Calculated properties

According to DFT (r2SCAN), Ti6CoNi in I4/mmm has a density of electronic states at εF of 0.85 per eV per atom.
According to r2SCAN shifted to the HSE06 gap+SOC, Rb2SrI2Cl2 in I4/mmm has an E_onset (direct absorption, α = 1/μm) of 4.74 eV, a calculated absorption onset relative to the band gap of 0.09 eV, an E_onset (direct absorption, α = 10/μm) of 5.65 eV, an absorption coefficient at 589 nm from direct transitions of 0.00 per μm and a limiting efficiency of a 0.5-micrometre-thick solar cell based on the direct absorption spectrum of 0.0 %.
According to r2SCAN shifted to the HSE06 gap, NaGaNpO5 in C2/c has a n(0) of 1.96, an electronic contribution to the dielectric constant of 3.86, an index of refraction at 589 nm of 2.02, a birefringence in the long-wavelength limit of 0.037, a Δn at 589 nm of 0.050 and an Abbe number Vd of 23.
According to DFT (r2SCAN), Y2In3Ga2 in Cmmm has a volume per atom of 24 A^3/atom.
According to r2SCAN+rVV10, Cs2NaYbI6 in Fm-3m has a mean Cs Bader volume of 44.0 Å^3, a mean Na Bader volume of 9.3 Å^3, a mean Yb Bader volume of 15.7 Å^3 and a mean I Bader volume of 53.9 Å^3.
At the DFT (r2SCAN) level, CrMnGaC in P-3m1 (remark: metallic, and in good metals electrons carry most of the heat) shows a ratio of bulk to shear moduli (K/G) of 1.38, a longitudinal sound velocity vL of 6.63 km/s, a transverse sound velocity of 4.02 km/s, a mean acoustic wave velocity of 4.45 km/s, a ΘD of 590 K and a κL,min of 1.6 W m⁻¹ K⁻¹.
According to DFT (r2SCAN), delafossite PrCuO2 has a shear elastic modulus of 27.3 GPa, a Young's modulus E of 75.9 GPa, a Poisson ratio (ν) of 0.39, a volumetric mass density of 5.55 g cm⁻³, a modulus of hydrostatic compression of 112 GPa and an AU of 4.3.
According to DFT (r2SCAN), Ag3CuO2 in R-3m has a me* of 1.00 m_e.
According to r2SCAN+U, La2Co2O5 in Pnma has a me* of 1.00 m_e.
According to DFT (r2SCAN), LiVO2F2 in P21/m has an average partial charge on lithium by Bader partitioning of 0.93 e, an average partial charge on vanadium by Bader partitioning of 2.39 e, an average partial charge on oxygen by Bader partitioning of -0.92 e and an average partial charge on fluorine by Bader partitioning of -0.74 e.
At the DFT (r2SCAN) level, Au4InSb in Cm shows a N(EF) with SOC of 0.27 per eV per atom.
At the DFT (r2SCAN) level, Zr2AuZn in I4/mmm shows a shear elastic modulus of 32.0 GPa, a Young's modulus E of 88.0 GPa, a Poisson ratio (ν) of 0.37, a volumetric mass density of 9.71 g cm⁻³, a modulus of hydrostatic compression of 113 GPa and an AU of 4.5.
At the DFT (r2SCAN) level, Gd2(BO3)F3 in P21/c shows a volume per atom of 12 A^3/atom. Experimentally, Gd2(BO3)F3 (P21/c) has a volume of 11.89 Å³/atom (diffraction).
At the r2SCAN+rVV10 level, AgAlSe2 in P-4m2 shows an occupation n_4d per Ag atom of 9.9, an occupied Ag 4d band centre relative to the VBM of -3.30 eV, an occupation n_3p per Al atom of 1.6, an occupation n_4p per Se atom of 4.7 and an occupied Se 4p band centre relative to the VBM of -3.13 eV.
According to r2SCAN+rVV10, Bi4MnS7 in C2/m has an electron DOS mass mde of 0.33 m_e, an effective density of states in the conduction band at 300 K of 4.8e+18 cm^-3, a separation between the lowest conduction band and the next one of the same spin of 0.42 eV, a mh* of 0.89 m_e, a mh* (DOS) of 0.86 m_e and a hole effective density of states (Nv) at 300 K of 2e+19 cm^-3.
At the DFT (r2SCAN) level, HfPtSn in F-43m shows an energy spacing of the two uppermost valence bands of 0.00 eV.
At the DFT (r2SCAN) level, Cu8AuZn4 in Pmm2 shows a density of electronic states at εF of 0.27 per eV per atom.
According to r2SCAN+rVV10, YScAsTe in R3m (remark: metallic, and in good metals electrons carry most of the heat) has a charge-carrier thermal conductivity LσT at 300 K calculated with r²SCAN of 16 W m⁻¹ K⁻¹, a ratio of bulk to shear moduli (K/G) of 1.53, a longitudinal sound velocity vL of 5.06 km/s, a transverse sound velocity of 2.99 km/s, a mean acoustic wave velocity of 3.31 km/s, a ΘD of 339 K and a κL,min of 0.72 W m⁻¹ K⁻¹.
At the DFT (r2SCAN) level, HfZr5Ru6 in Immm shows an ε2^inter(3 eV) of 19 and an ε2^inter(5 eV) of 14.
According to DFT (r2SCAN), Zn4Ga4Al3 in P-1 has an occupation n_3d per Zn atom of 9.9, a band center ε_3d − EF of occupied Zn states of -7.86 eV, an occupation n_4s per Ga atom of 1.2, a band center ε_4s − EF of occupied Ga states of -6.03 eV, an occupation n_4p per Ga atom of 2.3 and a band center ε_4p − EF of occupied Ga states of -4.18 eV.
At the DFT (r2SCAN) level, Ni3Ir in Pmm2 shows a partial DOS of Ni 3d states at EF per eV and Ni atom of 1.49 and a partial DOS of Ir 5d states at EF per eV and Ir atom of 0.99.
At the hybrid DFT (HSE06) level, K2CeHfS4 in P2/m shows a calculated band gap Eg of 0.0 eV.
At the r2SCAN+rVV10 level, Tl3PaPu3S8 in R-3m shows a me* (∥ ab) of 25 m_e.
According to DFT (r2SCAN), Ti2SnN in P63/mmc has a minimum titanium–nitrogen bond distance d_min of 2.10 Å and a minimum titanium–tin bond distance d_min of 2.94 Å.
According to r2SCAN+rVV10, Bi4V2O11 in P1 has a C24 of -2.7 GPa, a C25 of -9.4 GPa, a C26 of -1.6 GPa, a C34 of 6.8 GPa, a C35 of 0.5 GPa and a C36 of -6.8 GPa.
At the DFT (r2SCAN) level, Mg5Zn3 in C2/m shows a ρλ along the worst axis of 13.0 ×10⁻¹⁶ Ω m².
At the DFT (r2SCAN) level, Sc3Ag4 in I4/mmm shows a ρλ along the worst axis of 46.3 ×10⁻¹⁶ Ω m².
At the DFT (r2SCAN) level, Ti6Fe5Rh in Cmmm shows a density of electronic states at εF of 0.44 per eV per atom.
According to DFT (r2SCAN), Nb4FeGa in P4/mcc has a ΔEf of -0.1 eV/atom.
At the DFT (r2SCAN) level, MgTiCoRh in F-43m shows a bulk modulus of 140 GPa.
According to hybrid DFT (HSE06), FeGaF5 in C2/m has a max. abs. magnetic moment per Fe atom (within atomic spheres) of 3.41 μ_B.
According to DFT (r2SCAN), NaEuSiO4 in Pnma has an electron effective mass along b of 12 m_e, a conduction-band effective mass along a of 18 m_e and a me* along c of 48 m_e.